crystal & symmetry & system & functional & V/N [Å^3/atom] & measured \\
\hline
Al2 O3 & R3m & - & PBEsol & 9.1 & Al2 O3 (R-3c): volume 8.50 Å³/atom (diffraction) \\
Cd2 Mg2 S5 Zn1 & Imm2 & - & r2SCAN & 23.0 & - \\
S5 Sr6 & C2/m & - & r2SCAN & 30.1 & - \\
Ni5 Re1 & Cmmm & - & HISS & 10.9 & - \\
Pb5 Sn1 Te6 & C2/m & - & PET-MAD-S 1.6 (machine-learned potential) & 34.7 & - \\
Ag1 Hf2 Pd1 & P4/mmm & - & rev-vdW-DF2 & 18.8 & - \\
In1 Lu1 Mg2 Y2 & P$\bar{3}$m1 & +0.75% (0001) biaxial strain & r2SCAN & 26.7 & - \\
Pb2 Se3 Zn1 & Cc & - & PBEsol & 27.9 & - \\
Ag1 Ca1 Pd2 Pt2 & Imm2 & - & HSEsol & 17.2 & - \\
Al3 Ni1 Ru2 & P4/mmm & - & HSE06 & 12.8 & - \\
BaTaO3 & Pm-3m & - & r2SCAN & 13.7 & - \\
D019 AlZr$_3$ & - & - & r2SCAN+SOC & 21.1 & AlZr3 (Pm-3m): volume 21.18 Å³/atom (diffraction) \\
Au1 C1 Cr1 Hf2 & P4/mmm & at p = 4 GPa & mBEEF & 14.8 & - \\
Li1 O1 & P$\bar{6}$m2 & - & r2SCAN+D3(BJ)-ATM & 8.0 & Li1 O1 (P63/mmc): volume 8.37 Å³/atom (diffraction) \\
wurtzite LiI & - & - & PET-OMat-S (machine-learned potential) & 33.4 & LiI (Fm-3m): volume 27.00 Å³/atom (diffraction) \\
Ru2GeSb & Pmc21 & - & SOGGA11 & 17.0 & - \\